rhombohedral Co<sub>3</sub>Ni in No. 166 by LDA → volume 10.0 Å³ per atom
chalcopyrite AgGaS<sub>2</sub> in No. 122, +3.6% biaxial strain in the (100) plane by SCAN → volume 21.8 Å³ per atom [experimental value: unstrained AgGaS2 (I-42d): volume = 21.30 Å³/atom (diffraction)]